ScRhGaAl$_{4}$ (space group #123) | PET-OMat-S (machine-learned potential) | elastic modulus C$_{44}$: 60.23 GPa | polycrystalline Poisson's ratio ν (Hill average): 0.249 | longitudinal sound velocity v$_{l}$ (polycrystalline): 6.208 km/s | speed of sound (shear waves, polycrystal): 3.588 km/s | elastic Debye temperature θ$_{D}$: 460.6 K
ZrS (space group #129) | DFT-HSE06 | near-Fermi-level density of states (DOS, window half-width ≈ 0.2 eV): 0.501 states/eV per atom | mean magnitude of the group velocity on the Fermi surface: 5.957 10⁵ m/s
CdZn4Se5 (space group I-4m2) | optB88-vdW | calculated band-gap energy: 1.1 eV; vs experimental value: Cd0.2Zn0.8Se (alloy, zincblende, F-43m): band gap 2.37 eV (film, 300 K, spectroscopic ellipsometry)
Li$_{2}$AgCl (space group #63) | DFT (LDA) | atomic volume: 16 Å^3/atom
AlSe, ultrathin sheet | DFT-r2SCAN (remark: without LO-TO splitting) | maximum zone-center phonon frequency (no LO-TO splitting): 461 cm-1
AgGa$_{3}$AsPSe$_{2}$ (space group #1) | PET-OMAD-S (machine-learned potential) | atomic volume: 23 Å^3/atom
VNi$_{2}$Se$_{6}$ (space group #12) | rVV10 | lowest q = 0 optical phonon frequency ν$_{opt}$ (minus sign if imaginary): -55.28 cm-1
Ta$_{2}$Ti$_{3}$ (space group #12) | DFT-PBEsol | near-Fermi-level density of states (DOS, window half-width ≈ 0.2 eV): 1.840 states/eV per atom
NaVN2 (space group Fd-3m) | RPA@r²SCAN | formation energy from the elements: -0.4 eV/atom
Pd$_{8}$AuGe$_{2}$ (space group #12), -1.5% biaxial strain parallel to (001) | MACE-MPA-0 (machine-learned potential) | atomic volume: 16 Å^3/atom
YFeO3 (space group Imma) | DFT-r2SCAN | net magnetization: 1.0 μB/atom
NaCd$_{2}$AlTe$_{4}$ (space group #121) | DFT (LDA) | calculated band-gap energy: 1.0 eV
NaLa$_{2}$O$_{3}$H (space group #71) | DFT-r2SCAN | hole effective mass m$_{h}$* harmonically averaged over directions: 2.682 m_e
C$_{6}$H$_{12}$N$_{3}$OP (space group #160) | MACE-MPA-0+D3(BJ) (machine-learned potential) | formation energy from the elements: -0.3 eV/atom
Ag$_{2}$InSbSe$_{4}$ (space group #119), (001) biaxial strain, ε$_{∥}$ = +1%, ε$_{⊥}$ = 0 | DFT-HSE06 | near-Fermi-level density of states (DOS, window half-width ≈ 0.2 eV): 0.160 states/eV per atom
La$_{2}$PdCuO$_{6}$ (space group #148), (0001) biaxial strain, ε$_{∥}$ = +3%, ε$_{⊥}$ = 0 | DFT-PBEsol | near-Fermi-level density of states (DOS, window half-width ≈ 0.2 eV): 0.595 states/eV per atom | E$_{strain}$: 24.87 meV per atom | mean in-plane stress σ$_{∥}$ (positive = tensile): 10.66 GPa
Ta$_{2}$MoTe$_{3}$S$_{3}$ (space group #8) | r²SCAN+D3(BJ) | calculated band-gap energy: 0.0 eV
D03-ordered Fe$_{3}$Al, -1% biaxial strain parallel to (111) | EAM (force field) | atomic volume: 12 Å^3/atom
PbSnS2 (space group Amm2), -1% biaxial strain in the (001) plane | rVV10 | CBM effective mass: 0.24 m_e
AuGe$_{4}$ (space group #68), +2.4% biaxial strain parallel to (010) | DFT-r2SCAN | near-Fermi-level density of states (DOS, window half-width ≈ 0.2 eV): 0.375 states/eV per atom
In2ZrBr6 (space group R-3) | DFT-PBEsol | calculated band-gap energy: 2.0 eV
PbSnBi$_{2}$ (space group #225) | MACE-MPA-0 (machine-learned potential) (remark: without LO-TO splitting) | maximum zone-center phonon frequency (no LO-TO splitting): 64 cm-1
TiNbRu$_{3}$Al$_{3}$ (space group #25) | DFT-PBEsol | near-Fermi-level density of states (DOS, window half-width ≈ 0.2 eV): 0.735 states/eV per atom
Ir5InAl4 (space group P4/mmm) | PET-OMAD-S (machine-learned potential) | formation energy from the elements: -0.7 eV/atom